DFT results

RuGe [P6/mmm] by DFT (PBEsol) → min. optical phonon freq. at Γ (imag. as negative) -173.9 cm^-1
Lu2HfO5 [Cmcm] by PET-MAD-S 1.6 (machine-learned potential) → bulk modulus 149 GPa
TaMo4 [I4/mmm] by r2SCAN+SOC → volume per atom 16.1 Å3/atom
MnGaGe [Fmmm] by HSE12s → net spin moment 1.40 μB per atom [measured: MnGaGe (P4/nmm): saturation moment per atom 0.5533 μB (4.2 K, saturation magnetization)]
Co3Ni2 [C2/m] by hybrid DFT (HSE06) (remark: doubtful: the cell isn't fully relaxed) → net spin moment 1.49 μB per atom [measured: Co0.6Ni0.4 (alloy, Fm-3m): saturation moment per atom 1.33 μB]
BaGaSi [P4/nmm] by MACE-MPA-0 (machine-learned potential) → highest phonon frequency at q = 0 for the cell used in the calculation 228.4 cm^-1
AuAg [I41/amd] by DFT (PBEsol) → phonon-limited basal-plane resistivity at 300 K 2.712 μΩ cm, 300 K lattice-scattering resistivity along c 2.176 μΩ cm, electron-phonon coupling parameter 0.149, electron mean free path at 300 K 38.06 nm
CoNi2Ga3 [P4/mmm], at 6 GPa by SevenNet-0 (machine-learned potential) (remark: without LO-TO splitting) → highest phonon wavenumber at q = 0 (without LO–TO splitting) 239 cm^-1